DFT results

Ca$_{3}$Al (space group #221); r2SCAN meta-GGA (remark: without LO-TO splitting); highest-frequency Γ mode without LO–TO splitting 220 cm-1
Cu$_{3}$PO$_{4}$ (space group #215); DFT (PBEsol) (remark: without LO-TO splitting); highest-frequency Γ mode without LO–TO splitting 936 cm-1
Ga$_{3}$AlAs$_{2}$Sb$_{2}$ (space group #156); r2SCAN meta-GGA (remark: without LO-TO splitting); highest-frequency Γ mode without LO–TO splitting 354 cm-1
TiSn$_{2}$S$_{3}$Se$_{3}$ (space group #146); MACE-MPA-0+D3(BJ) (machine-learned potential) (remark: without LO-TO splitting); highest-frequency Γ mode without LO–TO splitting 284 cm-1
LiTiRhPb (space group #216), +1% uniaxial strain along [001]; AM05 (remark: without LO-TO splitting); highest-frequency Γ mode without LO–TO splitting 392 cm-1
orthorhombic GdScO$_{3}$; rigid-ion Morse (force field) (remark: without LO-TO splitting); highest-frequency Γ mode without LO–TO splitting 732 cm-1 [experiment: highest zone-centre phonon 669 cm⁻¹ (single crystal, polarized Raman scattering at room temperature)]
WO3 (space group P-421m), -1.5% biaxial strain in the (100) plane; PET-OMat-S (machine-learned potential) (remark: doubtful; without LO-TO splitting); highest-frequency Γ mode without LO–TO splitting 990 cm-1
SrSe3 (space group P-421m); DFT (PBEsol) (remark: without LO-TO splitting); highest-frequency Γ mode without LO–TO splitting 239 cm-1
MgHg4Se4Te (space group I-4m2); r2SCAN meta-GGA (remark: without LO-TO splitting); highest-frequency Γ mode without LO–TO splitting 276 cm-1
ZrAl3 (space group Pm-3m), at 12 GPa; DFT-LDA (remark: without LO-TO splitting); highest-frequency Γ mode without LO–TO splitting 385 cm-1
BePbSb$_{2}$ (space group #122), +1% biaxial strain in the (100) plane; DFT (PBEsol) (remark: without LO-TO splitting); highest-frequency Γ mode without LO–TO splitting 480 cm-1
ZrNbV4 (space group F-43m); PET-OMat-S (machine-learned potential) (remark: without LO-TO splitting); highest-frequency Γ mode without LO–TO splitting 302 cm-1
SrCaCdAsSb (space group #36), +2% uniaxial strain along [100]; DFT (PBEsol) (remark: without LO-TO splitting); highest-frequency Γ mode without LO–TO splitting 217 cm-1
NbNiPt (space group #15), +1.5% biaxial strain in the (001) plane; DFT (PBEsol) (remark: without LO-TO splitting); highest-frequency Γ mode without LO–TO splitting 277 cm-1
Pb5SSeTe3 (space group R3m, no. 160); DFT-LDA (remark: without LO-TO splitting); highest-frequency Γ mode without LO–TO splitting 191 cm-1
Zr$_{6}$RuIn$_{2}$ (space group #189); HSE06 hybrid DFT (remark: without LO-TO splitting); highest-frequency Γ mode without LO–TO splitting 202 cm-1
Nb5Pb (space group Cmmm); r2SCAN meta-GGA (remark: without LO-TO splitting); highest-frequency Γ mode without LO–TO splitting 233 cm-1
Fr$_{3}$Cs$_{3}$H$_{2}$Cl$_{4}$ (space group #12); DFT (PBEsol) (remark: without LO-TO splitting); highest-frequency Γ mode without LO–TO splitting 554 cm-1
BaMgGa$_{3}$ (space group #119); MACE-MPA-0 (machine-learned potential) (remark: without LO-TO splitting); highest-frequency Γ mode without LO–TO splitting 215 cm-1
ZrTaV$_{2}$Ge$_{2}$ (space group #99); PET-OMAD-S (machine-learned potential) (remark: without LO-TO splitting); highest-frequency Γ mode without LO–TO splitting 305 cm-1
8H-SiC, +3% uniaxial strain along [1-100], other dimensions held; r2SCAN+D3(BJ)-ATM (remark: without LO-TO splitting); highest-frequency Γ mode without LO–TO splitting 954 cm-1 [experiment: unstrained SiC (3C (zinc blende), F-43m): highest zone-centre phonon 797.5 cm⁻¹ (292 K, FTIR reflectance)]
NaCuC$_{2}$ (space group #123), -0.5% uniaxial strain along [100]; DFT (PBEsol) (remark: without LO-TO splitting); highest-frequency Γ mode without LO–TO splitting 1967 cm-1
Li$_{4}$PbSb$_{2}$ (space group #166); DFT (PBEsol) (remark: without LO-TO splitting); highest-frequency Γ mode without LO–TO splitting 335 cm-1
ZrGeO4 (space group I41/a), -0.75% biaxial strain in the (001) plane; DFT (PBEsol) (remark: without LO-TO splitting); highest-frequency Γ mode without LO–TO splitting 778 cm-1 [experiment: unstrained ZrGeO4 (I41/a): highest zone-centre phonon 802 cm⁻¹ (powder, Raman spectroscopy)]